When Gd2O3 (space group Ia-3) is calculated with B3LYP, the calculated widest DOS gap near the Fermi level EF is 5.486 eV, the calculated highest occupied to lowest unoccupied eigenvalue gap is 5.486 eV and the maximum site-projected spin moment is 6.916 μB. As measured, Gd2O3 (Ia-3) has a band gap of 5.4 eV (at an unstated temperature).

When the Ni_P defect (site 2 of 2) in alpha-cadmium diphosphide (1 in every 16 substituted) is calculated with r2SCAN (remark: doubtful), the calculated widest DOS gap near the Fermi level EF is 0.336 eV. As measured, undoped CdP2 (phase not stated) has a band gap of 2.02 eV.

When the Se_P defect (site 1 of 6) in Al1 In1 P2 (space group Pm, no. 6) (1 in every 12 substituted) is calculated with r²SCAN+D3(BJ)+SOC, the calculated widest DOS gap near the Fermi level EF is 1.554 eV and the calculated highest occupied to lowest unoccupied eigenvalue gap is 0.000 eV. In the lab, In0.5Al0.5P (zincblende random alloy, F-43m) shows a smallest direct gap of 2.6 eV (film, low-temperature optical absorption).

We ran HSE06 on RbCN4HO (space group P-1, no. 2) and found that its calculated widest DOS gap near the Fermi level EF is 5.224 eV and its calculated highest occupied to lowest unoccupied eigenvalue gap is 5.224 eV.

We ran TASK on the Re_Mg defect in magnesium metasilicate post-perovskite (dopant: Re, 25%) (remark: doubtful) and found that its calculated widest DOS gap near the Fermi level EF is 2.181 eV. In experiments on undoped MgSiO3 (enstatite, Pbca), the band gap is 8.8 eV (300 K, normal-incidence specular reflectance).

We ran PBEsol on the neutral V_O defect (site 2 of 2) in Cr1 H1 O2 (space group Cc, no. 9) (supercell of 32 atoms) (remark: doubtful: it relaxed to a cell whose proportions differ from the given one's by over 8%) and found that its calculated widest DOS gap near the Fermi level EF is 0.821 eV and its calculated highest occupied to lowest unoccupied eigenvalue gap is 0.821 eV. Experiment gives Cr1 H1 O2 (phase not stated) an optical gap of 3.0 eV (n-type inner layer of passive film on Cr, pH 8.5 buffer, photocurrent spectroscopy).

When the neutral O_i defect in Co2 F6 Pb1 (space group P-31m, no. 162) (supercell of 27 atoms) is calculated with PBEsol (remark: doubtful), the calculated widest DOS gap near the Fermi level EF is 0.445 eV.

We ran HSE06 on the Ti_Cu defect in chalcopyrite copper aluminum diselenide (1 in every 10 substituted) (remark: doubtful) and found that its calculated widest DOS gap near the Fermi level EF is 1.779 eV and its cell spin magnetic moment is 3 μB. Experiment gives undoped CuAlSe2 (chalcopyrite, I-42d) a band gap of 2.67 eV.

We ran DD-r²SCANH on the neutral V_Se defect in Pt2 Rb1 Se3 (space group R-3m, no. 166) (supercell of 24 atoms) and found that its calculated widest DOS gap near the Fermi level EF is 0.641 eV and its calculated highest occupied to lowest unoccupied eigenvalue gap is 0.641 eV.

When the neutral As_Al defect (next to 4 As) in Al2 As3 In3 P2 (space group Imm2, no. 44) (supercell of 30 atoms) is calculated with r²SCAN+D3(BJ), the calculated widest DOS gap near the Fermi level EF is 0.374 eV and the calculated highest occupied to lowest unoccupied eigenvalue gap is 0.374 eV.

We ran HSE06 on a neutral H interstitial in ScInGaN3 (space group C2/m) (24-atom cell) and found that its calculated widest DOS gap near the Fermi level EF is 2.638 eV and its calculated highest occupied to lowest unoccupied eigenvalue gap is 0.000 eV.

When the Se_S defect in Cd1 Mg3 S4 (space group P-43m, no. 215) (1 in every 16 substituted) is calculated with LDA, the calculated widest DOS gap near the Fermi level EF is 2.330 eV and the calculated highest occupied to lowest unoccupied eigenvalue gap is 2.330 eV.